When SnCdO₂ [Amm2] is calculated with PBE+D3(BJ), the V/N is 16.7 Å^3/atom.
When Mo₃AlC₂ [P6₃/mmc] ((0001)-plane biaxial strain: +2.4%, cell clamped out of plane) is calculated with AM05, the DOS near EF (about ±0.4 eV) is 0.743 states/eV per atom.
When C [Fd-3m] (-3% uniaxial strain along [001]) is calculated with MACE-MPA-0 (machine-learned potential), the E_strain is 11.52 meV atom⁻¹ and the uniaxial stress (+ tensile, − compressive) is -21.95 GPa.
When ordered WS₀.₅Se₁.₅ [P3m1] (-1.5% strain applied along the [11̄00] axis) is calculated with PBE+D3(BJ) (remark: without LO-TO splitting), the highest-frequency Γ mode without LO–TO splitting is 415 cm⁻¹.
We ran GGA-PBE on ordered Hf₀.₅Ti₀.₅N [P4/mmm] (+2.4% shear deformation between [100] and [001]) and found that its mean nearest-neighbour (NN) spacing is 2.208 angstrom, its distance from titanium to the closest atom in its first coordination shell is 2.208 angstrom and its distance from Ti to its farthest first-shell neighbor is 2.215 angstrom.
When PdNi₇ [P2/m] is calculated with MACE-MPA-0 (machine-learned potential), the lowest optical phonon frequency at Γ (imaginary shown as negative) is 88.56 cm⁻¹.
We ran rigid-ion Morse (force field) on Li₈GeO₆ [P6₃cm] (+1% strain applied along the [11̄00] axis) and found that its E_strain is 0.299 meV atom⁻¹ and its uniaxial stress (+ tensile, − compressive) is 0.971 GPa.
When Ta2Nb2C2TeS [Pmm2] (+3% uniaxial strain along [010]) is calculated with SCAN, the DOS near EF (about ±0.2 eV) is 0.252 states/eV per atom.
When AuHgPb₈ [C222] (+3% (010) biaxial strain) is calculated with GGA-PBE, the calculated bandgap energy is 0.00 eV.
We ran GGA-PBE on Au₂AgIn [P6̄m2] (pressure: 0.5 GPa) and found that its DOS near EF (about ±0.4 eV) is 0.335 states/eV per atom.
When MnZnO2 [P3m1] (spins alternating (10-11) planes) is calculated with GGA-PBEsol, the V/N is 12.1 Å^3/atom.
We ran PET-OMAD-S (machine-learned potential) on ordered Cd₀.₇₅Zn₀.₂₅Se₀.₇₅Te₀.₂₅ [P3m1] and found that its lowest optical phonon frequency at Γ (imaginary shown as negative) is 26.44 cm⁻¹.
When Cd₃SnSe₃Te [P3m1] (at the lattice parameters of Cd₃ZnSe₃Te) is calculated with PET-OMAD-S (machine-learned potential) (remark: without LO-TO splitting), the highest-frequency Γ mode without LO–TO splitting is 220 cm⁻¹.
We ran GGA-PBEsol on TaNb2N3 [Amm2] (+3% uniaxial strain along [010]) and found that its calculated bandgap energy is 0.00 eV.
We ran HSE06 on rutile MgF2 [P42/mnm] (-1.2% biaxial strain in the (001) plane) and found that its calculated Eg^dir is 9.431 eV. Measurements on unstrained MgF2 (P42/mnm) find a band gap of 12.2 eV.
When YTaO₄ (yttrium tantalate) [P4̄m2] is calculated with SevenNet-0 (machine-learned potential), the E_form is -3.06 eV per atom. As measured, YTaO4 (M' monoclinic, P2/c) has a formation enthalpy of -2067 kJ/mol, or -3.571 eV/atom (powder, 298 K, oxide melt solution calorimetry with literature oxide enthalpies).
When ZnSnO₂ [P4mm] is calculated with PBE+D3(BJ) (remark: doubtful), the harmonic average of the effective mass of holes over crystal directions is 1.094 mₑ.
When B-type La2O3 [C2/m] is calculated with GGA-PBE, the minimum pair distance r_min around La sites is 2.360 angstrom.
We ran rSCAN on fluorite-type Al₂Cu and found that its calculated bandgap energy is 0.00 eV. Experiment gives Al2Cu (Al2Cu type, I4/mcm) a band gap of 0 eV (a metal, no gap).
When ScNbGe₄ [I422] is calculated with PET-OMat-S (machine-learned potential), the incompressibility is 79 GPa.
When GeSi₂O₆ [C2] (+2% strain applied along the [001] axis) is calculated with PET-OMat-S (machine-learned potential), the E_strain is 1.491 meV atom⁻¹ and the uniaxial stress (+ tensile, − compressive) is 1.746 GPa.
We ran bond-order (force field) on Cd2SeTe [P3m1] (+3% biaxial strain in the (0001) plane, other dimensions held) (remark: without LO-TO splitting) and found that its highest-frequency Γ mode without LO–TO splitting is 200 cm⁻¹.
When FeCoNi₂ [Pmma] (-1.6% (001) biaxial strain) is calculated with GGA-PBEsol, the a-axis length is 4.841 angstrom, the b-axis length is 3.419 angstrom, the unit cell dimension c is 4.997 angstrom, the density ρ is 9.321 g/cm^3, the mean nearest-neighbour (NN) spacing is 2.421 angstrom and the distance from cobalt to the closest atom in its first coordination shell is 2.420 angstrom.
When cubic BaTiO3 [Pm-3m] (-3% biaxial strain in the (110) plane) is calculated with GGA-PBE, the electron effective mass m* is 0.54 mₑ. When unstrained BaTiO3 (P4mm) is measured, the electron mass is 6.5 m_e.